Compound & Space group & System & Method & Result & observed \\
\hline
Rb$_2$ScAgCl$_6$ & P4/mmm, tetragonal & +2% uniaxial strain parallel to [110] & DFT-PBE & hole effective mass (harmonic mean over directions) 0.832 m0 & - \\
cubic gallium monophosphide & - & - & DFT-PBE & V/N 21 Å³ per atom & volume 20.24 Å³/atom (diffraction) \\